Computed values

ordered Zr₀.₅Ti₀.₅N (No. 123) by r²SCAN => formation energy -1.9 eV/atom
Cr₂Mn₃SiC (No. 227) by r²SCAN => magnetic moment 0.4 μB/atom
α-bismuth triborate by r2SCANh => calculated band gap 5.2 eV [observed: band gap = 4.55 eV (single crystal)]
barium iron oxide (Ba₂Fe₃O₇) (No. 82) by HSE06 => calculated band gap 3.6 eV